{"formula": "NaBr", "sg": "P63/mmc", "case": "started as wurtzite", "experimental value": "NaBr (Fm-3m): shear modulus 11.6 GPa; NaBr (cubic, Fm-3m): Young's modulus 28 GPa (293 K, polycrystal average from single-crystal data); NaBr (rock salt, Fm-3m): Poisson's ratio 0.264 (295 K, Hill average of single-crystal constants, ultrasonic pulse)", "xc": "PBE", "modulus of rigidity (Hill average) [GPa]": 4.43, "Young's modulus (Voigt–Reuss–Hill average) [GPa]": 12.13, "energy relative to the CsCl-type phase [meV/atom]": -122.8, "ν_VRH": 0.368}
{"formula": "ordered Hg0.5Zn0.5Se", "sg": "P63mc", "xc": "Stillinger-Weber (force field)", "modulus of rigidity (Hill average) [GPa]": 22.43, "Young's modulus (Voigt–Reuss–Hill average) [GPa]": 59.70, "elastic modulus C11 [GPa]": 100.2, "elastic modulus C12 [GPa]": 47.42, "elastic modulus C13 [GPa]": 38.58, "elastic modulus C33 [GPa]": 84.34}
{"formula": "Nb3W3Co6Ni", "sg": "Cm", "xc": "PET-OMat-S (machine-learned potential)", "modulus of rigidity (Hill average) [GPa]": 106.0, "Young's modulus (Voigt–Reuss–Hill average) [GPa]": 274.6, "ν_VRH": 0.296, "aggregate compressional wave velocity VP [km s⁻¹]": 5.529, "transverse wave speed cT in a polycrystalline solid [km s⁻¹]": 2.978, "Debye temperature from elastic constants [K]": 417.9}
{"formula": "barium hafnium iron silicide (BaHfFe2Si2)", "sg": "P4mm", "xc": "SevenNet-0 (machine-learned potential)", "modulus of rigidity (Hill average) [GPa]": 32.94, "Young's modulus (Voigt–Reuss–Hill average) [GPa]": 83.04, "elastic modulus C11 [GPa]": 119.0, "elastic modulus C12 [GPa]": 43.27, "elastic modulus C13 [GPa]": 37.36, "elastic modulus C33 [GPa]": 67.98}
{"formula": "Mg2PBr", "sg": "R3m", "xc": "PBE+D3", "modulus of rigidity (Hill average) [GPa]": 9.68, "Young's modulus (Voigt–Reuss–Hill average) [GPa]": 26.23, "elastic modulus C11 [GPa]": 63.36, "elastic modulus C12 [GPa]": 37.88, "elastic modulus C13 [GPa]": 14.12}
{"formula": "Pb3C2Ge", "sg": "I-4m2", "xc": "PET-OMat-S (machine-learned potential)", "modulus of rigidity (Hill average) [GPa]": 26.42, "Young's modulus (Voigt–Reuss–Hill average) [GPa]": 68.75, "elastic modulus C11 [GPa]": 92.22, "elastic modulus C12 [GPa]": 36.61, "elastic modulus C13 [GPa]": 45.92, "elastic modulus C33 [GPa]": 78.02}
{"formula": "Hf3ZrMo8", "sg": "R3m", "xc": "PET-OMAD-S (machine-learned potential)", "modulus of rigidity (Hill average) [GPa]": 45.31, "Young's modulus (Voigt–Reuss–Hill average) [GPa]": 125.5, "elastic modulus C11 [GPa]": 244.5, "elastic modulus C12 [GPa]": 151.2, "elastic modulus C13 [GPa]": 148.5, "elastic modulus C33 [GPa]": 247.8}
{"formula": "GeSi5", "sg": "P3m1", "xc": "PET-MAD-S 1.6 (machine-learned potential)", "modulus of rigidity (Hill average) [GPa]": 53.50, "Young's modulus (Voigt–Reuss–Hill average) [GPa]": 132.5, "elastic modulus C11 [GPa]": 163.7, "elastic modulus C12 [GPa]": 50.02, "elastic modulus C13 [GPa]": 40.01, "elastic modulus C33 [GPa]": 172.7}
{"formula": "FeSi-type RuSi", "sg": "P213", "xc": "PBEsol", "modulus of rigidity (Hill average) [GPa]": 110.6, "Young's modulus (Voigt–Reuss–Hill average) [GPa]": 286.1, "elastic modulus C11 [GPa]": 330.7, "elastic modulus C12 [GPa]": 181.6, "elastic modulus C44 [GPa]": 144.0}
{"formula": "cadmium mercury zinc telluride (CdHg4ZnTe6)", "sg": "Cm", "xc": "PBEsol", "remark": "doubtful", "modulus of rigidity (Hill average) [GPa]": 13.73, "Young's modulus (Voigt–Reuss–Hill average) [GPa]": 37.22, "ν_VRH": 0.356, "aggregate compressional wave velocity VP [km s⁻¹]": 2.903, "transverse wave speed cT in a polycrystalline solid [km s⁻¹]": 1.374, "Debye temperature from elastic constants [K]": 143.2}
{"formula": "Pt3CoAl4", "sg": "R3", "xc": "PET-OMat-S (machine-learned potential)", "modulus of rigidity (Hill average) [GPa]": 75.05, "Young's modulus (Voigt–Reuss–Hill average) [GPa]": 197.0, "elastic modulus C11 [GPa]": 281.3, "elastic modulus C12 [GPa]": 129.4, "elastic modulus C13 [GPa]": 121.7, "elastic modulus C33 [GPa]": 268.9}
{"formula": "Cd4S2SeTe", "sg": "C2/m", "xc": "MACE-MPA-0 (machine-learned potential)", "modulus of rigidity (Hill average) [GPa]": 22.58, "Young's modulus (Voigt–Reuss–Hill average) [GPa]": 59.29, "ν_VRH": 0.313, "aggregate compressional wave velocity VP [km s⁻¹]": 3.611, "transverse wave speed cT in a polycrystalline solid [km s⁻¹]": 1.885, "Debye temperature from elastic constants [K]": 219.1}